Q: What does DFT (r2SCAN) give for TiSi2-type TiGe₂?
A: The cell volume per atom is 15.8 Å^3/atom.
As measured, it has a volume of 15.97 Å³/atom (diffraction).

Task: estimate the PET-OMat-S (machine-learned potential) result for LaHg2 (P6/mmm).
Answer: cell volume per atom 27.1 Å^3/atom
In the lab, LaHg2 (P6/mmm) shows a volume of 25.83 Å³/atom (diffraction).

Q: What does DFT (PBEsol) give for Cu₇Zn (P2/m, monoclinic) (uniaxial strain ε = -2% along [100])?
A: The cell volume per atom is 11.5 Å^3/atom.

Task: estimate the PET-OMat-S (machine-learned potential) result for Heusler MnCo₂Sb.
Answer: cell volume per atom 13.5 Å^3/atom

Q: What does PET-MAD-S 1.6 (machine-learned potential) give for Sb₂Se₈I (I422, tetragonal)?
A: The cell volume per atom is 29.1 Å^3/atom.

Task: estimate the DFT (PBEsol) result for PtNi₇Si₄ (Pmm2, orthorhombic).
Answer: cell volume per atom 11.2 Å^3/atom

Task: estimate the non-SCC DFTB (tight binding) result for SiO2 (I41/amd) (-0.8% uniaxial strain along [100]).
Answer: cell volume per atom 8.2 Å^3/atom
In the lab, unstrained SiO2 (P3221) shows a volume of 13.03 Å³/atom (diffraction).

Task: estimate the PET-MAD-S 1.6 (machine-learned potential) result for Ti₄PtPd₃Si₈ (Pm, monoclinic).
Answer: cell volume per atom 14.6 Å^3/atom

Q: What does rigid-ion Morse (force field) give for ordered Sn₀.₅Si₀.₅O₂ (P2, monoclinic)?
A: The cell volume per atom is 16.0 Å^3/atom.

Q: What does DFT (PBE) give for Sr2ZrRuO6 (I4/m)?
A: The cell volume per atom is 13.3 Å^3/atom.

Q: What does rigid-ion Morse (force field) give for ordered Ge₀.₂₅Si₀.₇₅O₂ (P3, trigonal) (under 1.5 GPa)?
A: The cell volume per atom is 17.2 Å^3/atom.

Task: estimate the PET-OMat-S (machine-learned potential) result for cotunnite-type CaH2 (Pnma).
Answer: cell volume per atom 11.9 Å^3/atom
Experiment gives it a volume of 12.25 Å³/atom (150 K, diffraction).